Simulation summary

compound; space group; system; theory; theoretical Eg (direct) [eV]; experiment
Hf2ZrS4Te2; C2/m; free-standing 2D crystal, 2 layers; HSE06@PBE; 1.770; -
AlB2N3; P3m1; (11-20) face, 4.1 Å film; DFT-PBEsol; 0.880; -
ordered InP0.5As0.5; P3m1; (11-20) face, 4.2 Å film; DFT-PBEsol; 1.815; -
wurtzite CdTe; P63mc; (11-20) surface, 9.2 Å film; HSE03; 2.297; CdTe (P63mc): band gap 1.47 eV (film, UV-Vis absorption)
Ti2SnN3Br; P4/mmm; (110) face, 4.3 Å film; DFT-PBEsol; 0.425; -
Cd2ZnSe3; I-4m2; (100) face, 8.5 Å film; HSE06@PBE; 2.195; bulk Cd2ZnSe3 (alloy, P63mc): band gap 1.99 eV (295 K, photoluminescence)
cubic Ag2O; -; (111) face, 11.1 Å film; DFT-HSE06; 1.408; bulk Ag2O (Pn-3m): band gap 1.35 eV (approximate)
CsI; Fm-3m; (110) surface, 16.7 Å film; DFT-r2SCAN; 4.069; bulk CsI (Pm-3m): band gap 6.2 eV